Calculated properties

With r²SCAN, we obtain for MgMoO3 (No. 12) a V/N of 10.6 Å³/atom.

With our DFT code (PBE-D4), we obtain for Zn(pyz)2(TiF6) under +2% strain a limiting pore aperture of 3.67 Å, a binding energy of CO2 of 49.0 kJ/mol, a binding energy of C2H2 of 52.2 kJ/mol and a magnitude of the Xe adsorption energy of 34.6 kJ/mol.

Calculations on Cd2GeI6 (No. 166) with optB86b-vdW yield a magnetization M of 0.00 Bohr magnetons per atom.

Calculations on LaAlN2 (I-42d) with r2SCAN+rVV10 yield a magnetization M of 0.00 Bohr magnetons per atom.

With optB86b-vdW, we obtain for the (0001) surface of Y2GeI2 (R-3m) a specific surface energy of 0.14 J/m^2.

Calculations on a (001)-oriented surface of La2Pt2InSnGe2 (No. 71) with the study of adsorption in BEEF-vdW (on RPBE's structures) yield a σ_BEEF-vdW(ΔE_ads(H)) of 0.12 eV.

Calculations on a (0001)-oriented surface of Ca3Pb2Bi2O12 (No. 148) with band alignment in G0W0 (on r2SCAN's bands) yield an IP (G0W0) of 8.70 eV and a one-shot GW electron affinity at the most stable facet of 5.77 eV.

Calculations on P-doped ZnTe (10^18.82 cm⁻³) grown at 850 °C with an anion share of 0.55 with HSE (33% exact exchange) defect and phase energies in mass action yield a supersaturation of the dopant of -0.0215 eV.

With drift-diffusion with HSE06 capture coefficients and PBE+U band edges corrected to HSE06, we obtain for a 400 nm Ga20In16N36 layer (doping level 3E16/cm³) containing Sr impurities an open-circuit photovoltage of 1.26 V and a photovoltaic conversion efficiency of 9.05 %.

With r²SCAN, we obtain for Sc2Ir2B8H (Pm) (no spin) a V/N of 9.0 Å³/atom.

Calculations on ClV⁺ in 3C-SiC with back Sn at (0, 0, +1)% strain, 0.8% ¹³C and 7% ²⁹Si with our DFT code (PBE, 216 sites) and PyCCE yield a Fermi contact interaction for carbon-13 at C1 of 57.1 MHz, a mean number of nuclear memory spins per centre of 0.745, an effective transverse relaxation time T_2* of 0.463 µs and a transverse relaxation time T_2 of 1.10 ms.

With PBEsol, we obtain for YIr2Si2 (P4/nmm) a calculated band gap of 0.00 eV. In experiments on YIr2Si2 (P4/nmm), the band gap is 0 eV (a metal, no gap).

Calculations on ZrSnSe3 (No. 62) with r2SCAN+rVV10 yield a magnetization M of 0.00 Bohr magnetons per atom.

Calculations on a 20-micron film of diamond-structure carbon containing 6 × 10¹⁵ dopants per cm³ with VASP (PBE) yield a breakdown voltage of 1920 V, an electron drift velocity v_d at breakdown of 1.66 10⁷ cm/s and an E_th for impact ionization by holes of 6.28 eV.

Calculations on H3C–Si(NH)–Si–H dimers at +2% strain with r2SCAN ΔSCF with a full core hole yield a Si(2p) core-electron binding energy shift at the right atom of 0.23 eV.

With r²SCAN, we obtain for a (101)-oriented surface of NbIrGe (No. 62) an E_vac − E_F of 4.24 eV.